Calculations on RaFeO2Br (Cmcm, No. 63) with r2SCAN+U yield an electron effective mass of 2.60 m_e.
Calculations on CsLiMgPo2 (I-4m2, No. 119) with r2SCAN+rVV10 yield an E(VB) − E(VB−1) of 0.00 eV.
Calculations on V2SiTe4 (P21/c) with r2SCAN+rVV10 yield an in-plane hole mass of 2.3 m_e, a valence band DOS mass of 2.8 m_e, a VB effective density of states at 300 K of 1.2e+20 cm⁻³, a separation of the two highest valence bands in the VBM spin channel of 0.00 eV and a separation of the valence-band edges of the two spin channels of 0.06 eV.
Calculations on CaCuGe (P-6m2) with r2SCAN yield a mean atomic volume of 19.9 Å3/atom. Experimentally, CaCuGe (Pna21) has a volume of 19.46 Å³/atom (diffraction).